| Formula | Symmetry | System | Theory | Result | lab value |
|---|---|---|---|---|---|
| Ge2O6Zr | C222 | - | PBE | density 3.102 g/cm³; mean distance to the nearest neighbour 1.776 Å; lattice constant a 5.493 Å; lattice constant b 10.30 Å; lattice constant c 6.289 Å; mean distance from the Zr site to its 4 nearest neighbours 1.956 Å | - |
| Al2LaLuO6 | Imm2 | - | PBE | density 7.167 g/cm³; mean distance to the nearest neighbour 1.994 Å; lattice constant a 5.338 Å; lattice constant b 7.545 Å; lattice constant c 5.337 Å; mean distance from the Lu site to its 5 nearest neighbours 2.303 Å | - |
| CdZnTe2 | P3m1 | - | PBEsol | density 5.843 g/cm³; mean distance to the nearest neighbour 2.673 Å; lattice constant a 4.411 Å; lattice constant c 7.302 Å; shortest distance from Cd to another atom 2.765 Å | - |
| ScGdO3 | P3m1 | - | PBEsol | density 6.679 g/cm³; mean distance to the nearest neighbour 2.159 Å; lattice constant a 3.553 Å; lattice constant c 5.689 Å; mean distance from the Sc site to its 7 nearest neighbours 2.278 Å | ScGdO3 (perovskite, Pnma): density = 6.638 g/cm³ (from unit-cell volume) |
| alpha-W | - | - | PBE | density 18.90 g/cm³; mean distance to the nearest neighbour 2.758 Å; lattice constant a 3.185 Å; mean distance from the W site to its 8 nearest neighbours 2.758 Å | density = 19.3 g/cm³ (bcc, wire), a = 3.16 Å (powder, Debye-Scherrer X-ray diffraction) |
| Mn5ZnO8 | F-43m | - | PBEsol | density 5.704 g/cm³; mean distance to the nearest neighbour 1.943 Å; lattice constant a 8.168 Å; mean distance from the Mn site to its first shell of neighbours 1.947 Å | - |
| NbC | P3m1 | - | PBE | density 6.378 g/cm³; mean distance to the nearest neighbour 2.101 Å; lattice constant a 3.619 Å; lattice constant c 12.04 Å; mean distance from the Nb site to its 4 nearest neighbours 2.126 Å | NbC (Fm-3m): density = 7.78 g/cm³ (theoretical density) |
| rock-salt GaN | - | - | PBE | density 7.152 g/cm³; mean distance to the nearest neighbour 2.134 Å; lattice constant a 4.268 Å; shortest distance from Ga to another atom 2.134 Å | GaN (wurtzite, P63mc): density = 6.09 g/cm³ (300 K) |
| AgAl2Cu | P4mm | - | rev-vdW-DF2 | density 6.118 g/cm³; mean distance to the nearest neighbour 2.682 Å; lattice constant a 2.806 Å; lattice constant c 7.770 Å; mean distance from the Al site to its 13 nearest neighbours 2.878 Å | - |
| PbCaTi2O6 | P4/mmm | - | PBEsol | density 6.234 g/cm³; mean distance to the nearest neighbour 2.088 Å; lattice constant a 3.880 Å; lattice constant c 7.770 Å; mean distance from the Pb site to its 12 nearest neighbours 2.785 Å | - |
| CS2Zr2 | I4/mmm | - | r²SCAN+D3(BJ) | density 4.145 g/cm³; mean distance to the nearest neighbour 2.397 Å; lattice constant a 4.393 Å; mean distance from the Zr site to its 2 nearest neighbours 2.196 Å | - |
| Se4Sn3Te2 | P-3m1 | - | PBE+D3(BJ) | density 6.339 g/cm³; mean distance to the nearest neighbour 2.809 Å; lattice constant a 3.906 Å; lattice constant c 18.38 Å; mean distance from the Sn site to its 6 nearest neighbours 2.810 Å | - |
| In2Pd3 | R-3m | - | PBE | density 10.21 g/cm³; mean distance to the nearest neighbour 2.733 Å; lattice constant a 4.625 Å; lattice constant c 14.46 Å; mean distance from the Pd site to its first shell of neighbours 2.897 Å | - |
| Nb2Se3Te | P-6m2 | P3m1 order with 15% unlike pairs | PBE+D3(BJ) | density 7.115 g/cm³; mean distance to the nearest neighbour 2.639 Å; lattice constant a 3.460 Å; lattice constant c 24.77 Å | - |
| Ag2O6TiW | R3 | - | PBE | density 7.502 g/cm³; mean distance to the nearest neighbour 1.976 Å; lattice constant a 5.499 Å; lattice constant c 13.78 Å; mean distance from the Ag site to its 6 nearest neighbours 2.575 Å | - |
| In3Lu | Pm-3m | - | PBE | density 8.763 g/cm³; mean distance to the nearest neighbour 3.265 Å; lattice constant a 4.617 Å; mean distance from the Lu site to its 12 nearest neighbours 3.265 Å | a = 4.553 Å (diffraction) |
| Al4Bi2PSb | P3m1 | - | PBE | density 4.850 g/cm³; mean distance to the nearest neighbour 2.610 Å; lattice constant a 4.330 Å; lattice constant c 14.31 Å; mean distance from the Bi site to its 4 nearest neighbours 2.726 Å | - |
| NbP | P6_3/mmc | - | LDA | density 6.708 g/cm³; mean distance to the nearest neighbour 2.513 Å; lattice constant a 3.261 Å; lattice constant c 6.659 Å; mean distance from the Nb site to its 6 nearest neighbours 2.513 Å | NbP (β, I41md): density = 6.54 g/cm³ (X-ray) |
| CsI5PbSn | Fmmm | - | PBE | density 5.092 g/cm³; mean distance to the nearest neighbour 3.221 Å; lattice constant a 12.95 Å; lattice constant b 12.96 Å; lattice constant c 17.00 Å; mean distance from the I site to its first shell of neighbours 3.216 Å | - |
| GePbC | P3m1 | - | PBEsol | density 8.332 g/cm³; mean distance to the nearest neighbour 2.173 Å; lattice constant a 3.406 Å; lattice constant c 11.58 Å; mean distance from the Pb site to its 4 nearest neighbours 2.755 Å | - |
| AlIn6Sb7 | Cm | - | PBE | density 5.238 g/cm³; mean distance to the nearest neighbour 2.821 Å; lattice constant a 20.24 Å; lattice constant b 4.653 Å; lattice constant c 11.38 Å; β of the conventional cell 112.0 ° | - |
| AsNi | P6_3/mmc | initially wurtzite | PBE | density 6.399 g/cm³; mean distance to the nearest neighbour 2.337 Å; lattice constant a 4.047 Å; lattice constant c 4.888 Å; shortest distance from Ni to another atom 2.337 Å | a = 3.638, c = 5.059 Å (AsNi type (B8)); AsNi (hexagonal, P63/mmc): density = 7.57 g/cm³ |
| Mn2Cu3Ni3 | P-4m2 | - | PBE | density 8.281 g/cm³; mean distance to the nearest neighbour 2.561 Å; lattice constant a 3.634 Å; lattice constant c 7.238 Å; mean distance from the Cu site to its 12 nearest neighbours 2.567 Å | - |
| MnVBi2 | P-3m1 | - | PBE | density 9.451 g/cm³; mean distance to the nearest neighbour 2.852 Å; lattice constant a 4.199 Å; lattice constant c 6.026 Å; mean distance from the Bi site to its 6 nearest neighbours 2.855 Å | - |
| GeO7Sc2Si | Cm | - | PBE | density 3.727 g/cm³; mean distance to the nearest neighbour 1.762 Å; lattice constant a 6.552 Å; lattice constant b 8.685 Å; lattice constant c 4.859 Å; β of the conventional cell 102.8 ° | - |
| V4Co7Ge6 | Im-3m | - | LDA | density 8.620 g/cm³; mean distance to the nearest neighbour 2.380 Å; lattice constant a 7.401 Å; mean distance from the V site to its 12 nearest neighbours 2.635 Å | - |
| Hf2NbN3 | Immm | - | PBE | density 11.95 g/cm³; mean distance to the nearest neighbour 2.231 Å; lattice constant a 3.181 Å; lattice constant b 4.480 Å; lattice constant c 9.595 Å; mean distance from the Hf site to its 6 nearest neighbours 2.236 Å | - |
| B3N2Sb | P31m | - | rev-vdW-DF2 | density 3.660 g/cm³; mean distance to the nearest neighbour 1.602 Å; lattice constant a 4.621 Å; lattice constant c 4.470 Å; mean distance from the Sb site to its 4 nearest neighbours 2.469 Å | - |
| GeTa | P6_3/mmc | - | PBE | density 9.480 g/cm³; mean distance to the nearest neighbour 2.558 Å; lattice constant a 4.478 Å; lattice constant c 5.116 Å; mean distance from the Ta site to its 4 nearest neighbours 2.572 Å | - |
| O3Sn2 | Cmcm | - | rev-vdW-DF2 | density 6.564 g/cm³; mean distance to the nearest neighbour 2.151 Å; lattice constant a 3.212 Å; lattice constant b 11.15 Å; lattice constant c 8.064 Å; mean distance from the Sn site to its first shell of neighbours 2.459 Å | - |
| delafossite CuGaO2 | R-3m | - | PBEsol | density 6.271 g/cm³; mean distance to the nearest neighbour 1.882 Å; lattice constant a 2.974 Å; lattice constant c 17.14 Å; mean distance from the Ga site to its 4 nearest neighbours 1.993 Å | density = 6.034 g/cm³ (X-ray), a = 2.977, c = 17.171 Å (delafossite) |
| AgCo5Sn2 | Pm | - | LDA | density 10.35 g/cm³; mean distance to the nearest neighbour 2.507 Å; lattice constant a 4.587 Å; lattice constant b 4.220 Å; lattice constant c 5.303 Å; β of the conventional cell 90.89 ° | - |